Simulation summary

| Compound | Symmetry | Case | Functional | Remark | Result | expt. |
|---|---|---|---|---|---|---|
| B1 scandium nitride | - | - | SevenNet-0 (machine-learned potential) | - | Hill shear modulus 100.2 GPa; aggregate Young's modulus Y (VRH) 253.3 GPa; stiffness matrix element C11 297.8 GPa; stiffness matrix element C12 119.1 GPa; stiffness matrix element C44 108.2 GPa; Poisson's ratio (Hill) 0.264 | - |
| monoclinic HfO2 | P21/c | - | PBE | doubtful: it includes the strain energy of another functional's geometry | formation energy from the elements -3.62 eV atom⁻¹ | formation enthalpy -1140 kJ/mol (monoclinic, 298 K) |
| cubic AlCoO₃ | Pm3̄m, No. 221 | - | revPBE | - | electronic density of states near the Fermi level (within about 0.2 eV) 0.666 states/eV per atom; spin polarisation near the Fermi level -63.15 %; max. atomic spin moment ms 0.605 μB | - |
| orthorhombic O₈Ti₃V | Cmmm, No. 65 | started as Cmmm (form 1) | CHGNet 0.3.0 (machine-learned potential) | - | volume per atom 10.6 A^3/atom | - |
| monoclinic GeIr₃PdSi₃ | Pm, No. 6 | - | LDA | - | average distance from the Ir site to its 10 nearest neighbors 2.640 Å | - |
| hexagonal tungsten phosphide | P6₃mc, No. 186 | - | r2SCAN | - | volume per atom 16.4 A^3/atom | WP (Pnma): volume 14.39 Å³/atom (diffraction) |
| monoclinic P₂Sb | P2₁/m, No. 11 | - | LDA | - | volume per atom 20.0 A^3/atom | - |
| orthorhombic AlBN₂ | Pmmn, No. 59 | - | LDA | doubtful: it includes the strain energy of another functional's geometry | formation energy from the elements -1.18 eV atom⁻¹ | - |
| trigonal ordered W₀.₅Mo₀.₅S₁.₅Te₀.₅ | P3m1, No. 156 | -1.5% biaxial strain in the (0001) plane | HSE06@PBE | - | calculated direct gap Eg,dir 1.750 eV | - |
| tetragonal Ir₂Pd | I4/mmm, No. 139 | - | SCAN | - | electronic density of states near the Fermi level (within about 0.2 eV) 1.091 states/eV per atom; Fermi-surface average of vF 4.448 10⁵ m/s | - |
| NdGeSi | Imma | -4.5% biaxial strain in the (001) plane, other dimensions held | r2SCAN | - | max. atomic spin moment ms 2.838 μB | - |
| trigonal CNNbTa | P3m1, No. 156 | - | PET-OMAD-S (machine-learned potential) | - | stiffness matrix element C44 45.82 GPa | - |